formula & space group & system & functional & remark & result & observed \\
\hline
cubic MgCu$_4$Tl & No. 216 & - & GGA-PBEsol & - & lowest Γ-point phonon frequency excluding acoustic modes (imaginary reported as negative) 90.81 cm⁻¹ & - \\
tetragonal YZr$_2$Rh & No. 99 & - & LDA & - & volume 20.7 Å3/atom & - \\
GaSb & - & at 3 GPa & LDA & - & volume 26.3 Å3/atom & - \\
tetragonal Zn$_3$WN$_4$ & No. 121 & - & PET-OMat-S (machine-learned potential) & - & volume 12.6 Å3/atom & - \\
rhombohedral Zr$_3$S$_2$Se$_4$ & No. 146 & - & rVV10 & - & calculated energy band gap 0.46 eV & - \\
orthorhombic GaVO$_4$ & No. 63 & - & SCAN+rVV10 & doubtful & electron effective mass 3.30 m_0 & - \\
tetragonal BaRaPb$_2$F$_8$ & No. 123 & - & PET-MAD-S 1.6 (machine-learned potential) & - & E$_{form}$ -3.38 eV atom⁻¹ & - \\
rhombohedral Al$_7$PAs$_6$ & No. 160 & - & PET-OMat-S (machine-learned potential) & - & bulk modulus B 69 GPa & - \\
trigonal ZnCd$_2$Se$_3$ & No. 156 & -1% uniaxial strain along [0001] & HSE & - & volume 26.9 Å3/atom & - \\
orthorhombic HgAs$_2$ & No. 69 & - & GGA-PBEsol & doubtful & volume 22.1 Å3/atom & - \\
SnSiGe2 & P-4m2 & - & GGA-PBEsol & - & volume 24.6 Å3/atom & - \\
tetragonal Ta$_4$AlGe & No. 97 & - & GGA-PBEsol & - & volume 16.6 Å3/atom & - \\
ZrSi2 & I4/mmm & - & HSE & - & density of electronic states g(E) within roughly 0.2 eV on either side of the Fermi level 0.606 states/eV per atom; average Fermi velocity 5.901 10⁵ m/s & - \\
MgAs2O6 & P-31m & -0.8% uniaxial strain along [11-20] & SevenNet-l3i5 (machine-learned potential) & - & volume 10.4 Å3/atom & - \\
Rb4CdP2 & R-3m & - & GGA-PBEsol & - & electron effective mass 0.26 m_0 & - \\
hexagonal Au$_3$Cu & No. 194 & - & r²SCAN+rVV10 & - & volume 15.9 Å3/atom & Au3Cu (Pm-3m): volume = 15.58 Å³/atom (diffraction) \\
tetragonal IrCuPt$_4$ & No. 97 & - & r²SCAN & - & ρ$_0$ × λ (∥ c) 7.908 10⁻¹⁶ Ω m² & - \\
tetragonal ordered BaSe$_{0.75}$Te$_{0.25}$ & No. 139 & - & r²SCAN & - & volume 38.6 Å3/atom & - \\
Sr4ZnAu & P4/mmm & - & MACE-MPA-0 (machine-learned potential) & without LO-TO splitting & highest phonon wavenumber at q = 0 (without LO–TO splitting) 111 cm⁻¹ & - \\
orthorhombic Al$_5$N$_2$As$_3$ & No. 44 & - & LDA & - & volume 16.4 Å3/atom & - \\
tetragonal ordered Zr$_4$Hf$_{0.5}$Ti$_{0.5}$Ga & No. 139 & - & r²SCAN+rVV10+SOC & doubtful: it includes the strain energy of another functional's geometry & E$_{mix}$ (ref. Zr$_4$TiGa and Zr$_4$HfGa, both P4/mmm) 1.749 meV per atom & - \\
orthorhombic Pb$_6$S$_2$Te$_3$Se & No. 38 & - & TPSS & - & electron effective mass 0.54 m_0 & - \\
AgSnF6 & P-1 & +3% biaxial strain in the (001) plane & GGA-PBEsol & doubtful: two programs disagree under PBEsol & volume 16.0 Å3/atom & unstrained AgSnF6 (P-1): volume = 14.73 Å³/atom (diffraction) \\
In4N2PAs & I-4 & +3% biaxial strain in the (001) plane, other dimensions held & optB88-vdW & - & calculated energy band gap 0.00 eV & - \\